First-principles data

| Formula | Space group | System | experimental value | Theory | Remark | Highest-frequency Γ mode without LO–TO splitting [cm⁻¹] |
|---|---|---|---|---|---|---|
| rhombohedral AlLaO$_6$Sc$_2$ | R3 | - | - | SevenNet-0 (machine-learned potential) | without LO-TO splitting | 658 |
| CdHgS2 | P-4m2 | +1% uniaxial strain along [110] | - | Stillinger-Weber (force field) | without LO-TO splitting | 367 |
| rhombohedral GaP$_2$Tl | R3m | at the lattice parameters of TlInP$_2$ | - | PBE+D4 | without LO-TO splitting | 293 |
| cubic Ge$_2$Si | Fm-3m | - | - | GFN1-xTB (tight binding) | without LO-TO splitting | 180 |
| rhombohedral MoS$_2$ | - | - | MoS2 (P63/mmc): highest zone-centre phonon 470 cm⁻¹ (300 K, infrared reflectivity) | vdW-DF-C09 | without LO-TO splitting | 462 |
| CsLiTeO4 | I-4 | - | - | DFT-PBE | without LO-TO splitting | 770 |
| orthorhombic HfSi$_8$TiW$_2$ | Amm2 | - | - | MACE-MPA-0 (machine-learned potential) | doubtful: it relaxed to a cell whose proportions differ from the given one's by over 8%; without LO-TO splitting | 443 |
| GeSi4C4Sn | P3m1 | - | - | MACE-MPA-0 (machine-learned potential) | doubtful: it relaxed to a cell whose proportions differ from the given one's by over 8%; without LO-TO splitting | 802 |
| orthorhombic AlAs$_3$Ga$_2$ | Imm2 | ε$_{biax}$ = +4.5% in the (001) plane | - | DFT-PBEsol | without LO-TO splitting | 330 |
| trigonal MnNi$_2$ | P-3m1 | - | - | DFT (r2SCAN) | without LO-TO splitting | 290 |
| ZrN | P63/mmc | +1% uniaxial strain along [0001] | - | DFT (r2SCAN) | without LO-TO splitting | 454 |
| trigonal As$_2$Ge$_2$Te$_5$ | P-3m1 | ε$_{biax}$ = +2.4% in the (0001) plane | - | rVV10 | without LO-TO splitting | 166 |
| monoclinic Br$_4$RbTl | P2$_1$/c | - | - | PET-OMat-S (machine-learned potential) | without LO-TO splitting | 168 |
| monoclinic Au$_3$F$_6$Li$_2$ | C2/m | - | - | SevenNet-0 (machine-learned potential) | without LO-TO splitting | 482 |
| cubic CdS | F-43m | - | CdS (F-43m): highest zone-centre phonon 246 cm⁻¹ (film, 4.1 nm, 100 K, in situ resonant Raman) | DFT-PBE | without LO-TO splitting | 217 |
| cubic AsSc | Fm-3m | at the lattice parameters of ScP | - | DFT (LDA) | without LO-TO splitting | 301 |
| BaCaZr2O6 | I-42m, tetragonal | - | - | MACE-MPA-0 (machine-learned potential) | without LO-TO splitting | 745 |
| trigonal Al$_2$GaSb$_3$ | P3m1 | - | - | DFT-PBEsol | without LO-TO splitting | 322 |
| α-ClCs | Pm-3m | ε$_{biax}$ = -1.5% in the (001) plane | ClCs (Pm-3m): highest zone-centre phonon 101 cm⁻¹ (film, far-infrared transmission) | DFT-PBE | without LO-TO splitting | 81 |
| tetragonal H$_2$SeSi | P4/mmm | at the lattice parameters of SiTeH$_2$ | - | rev-vdW-DF2 | without LO-TO splitting | 1245 |
| rhombohedral B$_2$NP | R3m | - | - | DFT (LDA) | without LO-TO splitting | 1011 |
| orthorhombic PbS$_2$Zn | Pmmn | - | - | DFT (LDA) | without LO-TO splitting | 289 |
| monoclinic AuCu$_3$Sn$_4$ | C2/m | - | - | PET-OMAD-S (machine-learned potential) | without LO-TO splitting | 224 |
| rhombohedral CdO$_3$Zr | R3c | - | - | SevenNet-0+D3(BJ) (machine-learned potential) | without LO-TO splitting | 726 |
| hexagonal HSeY | P-6m2 | ε_[11-20] = -1.2%, uniaxial | - | DFT-PBEsol | without LO-TO splitting | 1154 |
| TiMoSe4 | Imma | - | - | PET-MAD-S 1.6 (machine-learned potential) | without LO-TO splitting | 307 |
| trigonal Mg$_3$Sb$_2$ | - | - | - | DFT-PBEsol | without LO-TO splitting | 246 |
| orthorhombic GePd$_4$Si$_3$ | Cmc2$_1$ | - | - | PET-OMat-S (machine-learned potential) | without LO-TO splitting | 358 |
| tetragonal O$_5$SbTa | I4mm | - | - | DFT-PBE | without LO-TO splitting | 948 |
| C15 Au$_2$Pb | - | - | - | DFT (LDA) | without LO-TO splitting | 200 |
| orthorhombic KNbO$_3$ | - | ε_[100] = +1%, uniaxial | unstrained KNbO3 (orthorhombic perovskite, Amm2): highest zone-centre phonon 602 cm⁻¹ (ceramic, 300 K, Raman scattering) | DFT-PBE | without LO-TO splitting | 592 |
| orthorhombic Br$_4$InLi | Cmmm | - | - | PBE+D3(BJ) | without LO-TO splitting | 293 |